We ran HSE06 on monoclinic Sr₂CrNbO₆ (space group C2/m) (remark: not the ground state; without LO-TO splitting) and found that its highest Γ-point phonon frequency is 857 cm⁻¹.

When tetragonal CuInSn (space group P4₂/mmc) is calculated with PBEsol (remark: without LO-TO splitting), the highest Γ-point phonon frequency is 170 cm⁻¹.

In experiments on unstrained SnTiO3 (R-3), the highest zone-centre phonon is 706 cm⁻¹ (powder, 300 K, Raman). We ran rVV10 on monoclinic SnTiO₃ (space group P2₁/m) (+1.2% biaxial strain in the (010) plane) (remark: without LO-TO splitting) and found that its highest Γ-point phonon frequency is 749 cm⁻¹.

When hexagonal GaB₂ (space group P6/mmm) is calculated with rVV10 (remark: without LO-TO splitting), the highest Γ-point phonon frequency is 793 cm⁻¹.

When ZnAl2Te4 (space group I-4) is calculated with PBEsol (remark: without LO-TO splitting), the highest Γ-point phonon frequency is 324 cm⁻¹.

When tetragonal Fe₈Co₂InSn (space group I4/mmm) is calculated with r2SCAN (remark: without LO-TO splitting), the highest Γ-point phonon frequency is 280 cm⁻¹.

In the lab, CuGaSe2 (I-42d) shows a highest zone-centre phonon of 257 cm⁻¹ (polarised infrared reflectivity). We ran LDA on CuAu-ordered copper gallium diselenide (remark: without LO-TO splitting) and found that its highest Γ-point phonon frequency is 265 cm⁻¹.

When orthorhombic aluminum monosulfide (AlS) (space group Fmm2) is calculated with SevenNet-l3i5+D3(BJ) (machine-learned potential) (remark: without LO-TO splitting), the highest Γ-point phonon frequency is 573 cm⁻¹.

When cubic Ba₂TiGeO₆ (space group Fm-3m) is calculated with r2SCAN (remark: without LO-TO splitting), the highest Γ-point phonon frequency is 718 cm⁻¹.

When tetragonal MgCdPbZnSe₄ (space group I-4) (-1% uniaxial strain along [110]) is calculated with r2SCAN (remark: without LO-TO splitting), the highest Γ-point phonon frequency is 269 cm⁻¹.

We ran PET-MAD-S 1.6 (machine-learned potential) on tetragonal MgHf₂Sn (space group P4/mmm) (remark: without LO-TO splitting) and found that its highest Γ-point phonon frequency is 271 cm⁻¹.

When TiZr2MoN4 (space group P3m1) is calculated with PBEsol (remark: without LO-TO splitting), the highest Γ-point phonon frequency is 567 cm⁻¹.

When WCdInF6 (space group P312) is calculated with HSE06 (remark: doubtful: the cells may be in different spin or electronic states, so their differences needn't come from the stated change; without LO-TO splitting), the highest Γ-point phonon frequency is 666 cm⁻¹.

We ran HSE06 on tetragonal CaCo₂Si₂ (space group I4/mmm) (+3% uniaxial strain along [110], other dimensions held) (remark: without LO-TO splitting) and found that its highest Γ-point phonon frequency is 390 cm⁻¹.

When hexagonal Ni₂SnSb (space group P-6m2) is calculated with PBEsol (remark: without LO-TO splitting), the highest Γ-point phonon frequency is 273 cm⁻¹.

When tetragonal Pd₂GaSi (space group P4/mmm) is calculated with PET-OMat-S (machine-learned potential) (remark: without LO-TO splitting), the highest Γ-point phonon frequency is 250 cm⁻¹.

We ran HSE06 on tetragonal V₂Al₃ (space group P4/m) (remark: without LO-TO splitting) and found that its highest Γ-point phonon frequency is 397 cm⁻¹.

We ran r2SCAN on half-Heusler NbFeBi (remark: without LO-TO splitting) and found that its highest Γ-point phonon frequency is 245 cm⁻¹.

When hexagonal Ti₄AuInN₂ (space group P-6m2) is calculated with PET-OMat-S (machine-learned potential) (remark: without LO-TO splitting), the highest Γ-point phonon frequency is 588 cm⁻¹.

When tetragonal ZrNi₂Si₂ (space group I4/mmm) (-0.75% biaxial strain in the (110) plane) is calculated with PET-OMat-S (machine-learned potential) (remark: without LO-TO splitting), the highest Γ-point phonon frequency is 502 cm⁻¹.

We ran HSE06 on monoclinic HgAlTlSnBr₄ (space group Cm) (remark: without LO-TO splitting) and found that its highest Γ-point phonon frequency is 194 cm⁻¹.

We ran PBEsol on ZrSn2O6 (space group P-31m) (on the lattice of ZrGe2O6) (remark: without LO-TO splitting) and found that its highest Γ-point phonon frequency is 876 cm⁻¹.

We ran r2SCAN on tetragonal Au₂AgCoIn₂ (space group P-4m2) (remark: not the ground state; without LO-TO splitting) and found that its highest Γ-point phonon frequency is 166 cm⁻¹.

We ran r2SCAN on GaAl3N3As (space group Pm) (remark: without LO-TO splitting) and found that its highest Γ-point phonon frequency is 724 cm⁻¹.